DFT results

PbSbVO5 (P-1) by PBE+U => ΔHf -2.04 eV per atom
ordered Ba₀.₅Sr₀.₅Bi₃ (P4/mmm) by PET-OMAD-S (machine-learned potential) (remark: without LO-TO splitting) => highest optical phonon frequency at Γ 115 cm⁻¹
Ru₅Cu₂Al₇ intermetallic (P4/mmm), (001) plane strained biaxially by +2.4% by r2SCAN (remark: doubtful) => strain energy 16.38 meV atom⁻¹
iridium platinum palladium silicide (IrPt₂PdSi₄) (Pm), (001) plane strained biaxially by +2% by r2SCAN => density of states within about 0.2 eV of the Fermi energy 0.228 states/eV per atom, strain energy 11.24 meV atom⁻¹, mean in-plane stress (negative in compression) 5.877 GPa
CuAl5 (P-3m1), -3% uniaxial strain along [0001] by EAM (force field) (remark: without LO-TO splitting) => highest optical phonon frequency at Γ 303 cm⁻¹
GeZr₂O₆ (Immm) by r2SCAN => V/N 10.4 Å3/atom
ordered Ag₂S₀.₅Se₀.₅ (Amm2) by PBE => ΔHf -0.07 eV per atom
w-aluminum nitride by r2SCAN => elastic stiffness coefficient c33 391.4 GPa, elastic stiffness coefficient c44 124.3 GPa; vs expt.: C33 = 395 GPa (hexagonal, single crystal, 298 K), C44 = 118 GPa
ordered Hf₀.₂₅Zr₀.₇₅O₂ (Pmm2), (001) plane strained biaxially by +3% by vdW-DF-cx => CBM effective mass 0.76 m_0
ordered Ga₀.₁₂₅Al₀.₈₇₅N (P3m1), at 1.5 GPa by PBE0@PBE => calculated minimum vertical band gap 5.418 eV
α-lithium metaborate, at 2 GPa by PBEsol => lattice parameter a 5.919 Å, b 4.353 Å, c 6.155 Å, ρ 2.366 g/cm^3, nearest-neighbor distance averaged over all atoms 1.492 Å, minimum first-shell distance around B 1.331 Å; vs expt.: LiBO2 (P21/c) at ambient pressure: density = 2.18 g/cm³; LiBO2 (monoclinic, infinite BO2 chains, P21/c): a = 5.853, b = 4.346 Å (single crystal, P2_1/c setting, single-crystal XRD, on the paper's own axes)
NbSiC₂ (P6₃mc) by PBE => bulk modulus B 190 GPa
indium gallium aluminum antimonide (InGa₂AlSb₄) (Cm) by PBE => ρ 5.039 g/cm^3, nearest-neighbor distance averaged over all atoms 2.714 Å, lattice parameter a 16.59 Å, b 4.461 Å, c 7.719 Å, angle between the a and c axes of the conventional cell 117.6 degrees
B2 nickel monosilicide (Pm3̄m) by PBEsol => ΔHf -0.36 eV per atom; vs expt.: NiSi (Pnma): formation enthalpy = -86.3 kJ/mol
CuZnSe2 (R3m) by r2SCAN+rVV10 => calculated electronic band gap 0.00 eV
ordered In₂S₁.₅Te₁.₅ (Cm), (100) plane strained biaxially by -1% by MACE-MPA-0+D3(BJ) (machine-learned potential) => strain energy 1.412 meV atom⁻¹, mean in-plane stress (negative in compression) -0.865 GPa